DFT results

When substitutional Br on the S site (Br_S) (next to 3 In) in InGaS2 in P-6m2, hexagonal (6.25% Br-doped) is calculated with PBE+D3(BJ), the cell length a is 3.718 Å, the unit-cell edge length c is 16.33 Å, the average distance from the dopant site to its 3 nearest neighbors is 2.855 Å and the per-atom volume change ΔV/V0 is 2.287 %.
When a 2D form of As2Se3 is calculated with DFT-PBE, the E_vac − E_CBM is 4.36 eV.
When the (100) surface of MgSc2Ga2 in P4/mbm (3.6 Å film) is calculated with DFT-PBEsol, the workfunction is 3.49 eV.
We ran PBE+D3(BJ) on a 2D form of MoReS4 in Pmma, orthorhombic (2-layer slab) and found that its cleavage energy is 0.60 J m-2.
When the (001) surface of ZnSn2O5 in Cmcm (5.2 Å film) is calculated with MACE-MPA-0 (machine-learned potential), the surface energy γ is 1.61 J m-2.
We ran DFT-PBE on Ga2ScAlO6 in Cm, monoclinic and found that its electron band mass is 0.35 m_0.
When a 2D form of InGaTe2 in P6_3mc, hexagonal (3-layer slab) is calculated with HSE03, the calculated band gap is 0.91 eV.
When the Ga2AlPAs2 (100) surface in I-4m2, tetragonal (4.0-Å-thick slab) is calculated with HSE06@PBE, the calculated lowest direct band-gap energy E_dir is 2.425 eV.
When a 2D form of Bi2Sb2SeTe5 in Pm, monoclinic (layer number N = 1) is calculated with HSE06@PBE (remark: doubtful), the IP is 5.32 eV.
We ran DFT-PBEsol on the (010) surface of Ta2NbN3 in Imm2 (4.5 Å film) and found that its surface energy γ is 3.50 J m-2.
We ran HSEsol on the NaAgO (110) surface in F-43m, cubic (8.1-Å-thick slab) and found that its calculated lowest direct band-gap energy E_dir is 1.053 eV.
When LiCa3 in Pm-3m, cubic is calculated with DFT-PBEsol, the DOS within ~0.4 eV of EF is 1.017 states/eV per atom, the free-carrier plasma energy averaged over all directions is 3.449 eV, the bulk resistivity × MFP, directional mean is 16.55 10⁻¹⁶ Ω m² and the alloy formation energy referenced to the Fm-3m phases of calcium and lithium is 56.50 meV/atom.
When the MoTe2 (001) surface in Pa-3, cubic (13.5-Å-thick slab) is calculated with DFT-PBE (remark: doubtful: the cells may differ in a second way, such as a distortion that only some of them made, so their differences needn't come from the stated change), the workfunction is 4.67 eV. In experiments on MoTe2 (2H, P63/mmc), the work function is 4.8 eV ((001) face, 300 K, photoelectron spectroscopy).
When the CaHCl (11-20) surface in P6_3/mmc, hexagonal (3.8-Å-thick slab) is calculated with PW91 (remark: doubtful: it includes the strain energy of another functional's geometry), the surface energy γ is 0.42 J m-2.
When MgCdTe2 in P4/mmm, tetragonal is calculated with DFT (LDA), the DOS within ~0.4 eV of EF is 0.215 states/eV per atom.
When Cu4Al3 in R-3m, rhombohedral is calculated with DFT-r2SCAN, the DOS within ~0.4 eV of EF is 0.299 states/eV per atom.
When the (001) surface of HfO2 in Pbca (15.1 Å film) is calculated with DFT-PBEsol, the mean nearest-neighbour (NN) spacing is 2.058 Å, the film thickness t from the outermost nuclear positions is 14.37 Å and the closest atom–atom distance is 1.954 Å.
We ran DFT-PBE on substitutional Ga on the Si site (Ga_Si) in Si2CGe in P-4m2, tetragonal (25% Ga-doped) and found that its DOS within ~0.4 eV of EF is 0.136 states/eV per atom.
We ran DFT-r2SCAN on substitutional Al on the Zn site (Al_Zn) in rock-salt ZnO in Fm-3m, cubic (substitution level 1/16) and found that its cell length a is 4.284 Å, its average distance from the dopant site to its 6 nearest neighbors is 1.959 Å and its per-atom volume change ΔV/V0 is 0.544 %.
We ran revPBE on WCo3 in Pm-3m and found that its magnetic moment is 0.00 μ_B/atom.
When substitutional As on the O site (As_O) (site 3 of 6) in Ta3NbO10 in Amm2, orthorhombic (substitution level 1/20) is calculated with DFT (LDA) (remark: doubtful), the calculated maximum bandgap in the neighbourhood of the Fermi energy is 0.486 eV.
We ran DFT-PBE on the (001) surface of tetragonal WSi2 in I4/mmm (3.9 Å film) and found that its surface energy γ is 2.37 J m-2.
We ran PBE0@PBE on As substituting for S in BaSeS in Cc (1 in 8) and found that its calculated maximum bandgap in the neighbourhood of the Fermi energy is 1.656 eV, its calculated occupied-unoccupied gap is 1.656 eV, its total spin moment per cell is 1 μB and its maximum site-projected spin moment is 0.200 μB.
We ran DFT (LDA) on substitutional As on the S site (As_S) (site 1 of 6) in Cd5HgS6 in P3m1, trigonal (substitution level 1/18) (remark: doubtful: it includes the strain energy of another functional's geometry) and found that its substitutional energy is 2.37 eV.
We ran PET-OMat-S (machine-learned potential) on Co4NiPt2Cu5 in Pmm2, orthorhombic and found that its modulus of rigidity (Hill average) is 61.09 GPa, its polycrystalline Young's modulus (Hill) is 163.9 GPa, its maximum zone-centre vibrational frequency of the computational cell is 252.8 cm-1, its ΔE_mix vs. Pmm2 Co4Ni3Cu5 and Pmm2 Co4Pt3Cu5 is -12.82 meV/atom, its Poisson's ratio (Voigt–Reuss–Hill average) is 0.342 and its longitudinal acoustic velocity (polycrystalline average) is 4.728 km/s.
When MgZn5O6 in P31m is calculated with SevenNet-0 (machine-learned potential), the formation energy is -1.67 eV per atom.
We ran PBE+D3(BJ) on a 2D form of TiOBr in Pmmn, orthorhombic (2-layer slab) and found that its workfunction is 4.78 eV.
We ran PBE+D3(BJ) on Sb4Se3Te2S in Pm and found that its B0 is 37 GPa.
When the SnSi2Ge3 (11-20) surface in P3m1, trigonal (8.1 Å thick hydrogen-passivated film) is calculated with PET-OMAD-S (machine-learned potential), the surface formation energy with respect to the bulk and H2 molecules is 0.237 J m-2.
When Mg10Al3In in Cm is calculated with PET-MAD-S 1.6 (machine-learned potential) (remark: doubtful), the ΔE_mix vs. C2/m Mg5In2 and C2/m Mg5Al2 is 0.802 meV/atom.
We ran DFT-r2SCAN on Hf substituting for Sc (site 2 of 2) in YSc2Al2N5 in R3m (1 in 8) and found that its cell length a is 3.120 Å, its unit-cell edge length c is 38.32 Å, its average distance from the dopant site to its 6 nearest neighbors is 2.199 Å and its per-atom volume change ΔV/V0 is -0.180 %.
When a neutral H interstitial in CuAlTe2 in R-3m (28-atom cell) is calculated with MS2, the DOS within ~0.4 eV of EF is 0.337 states/eV per atom.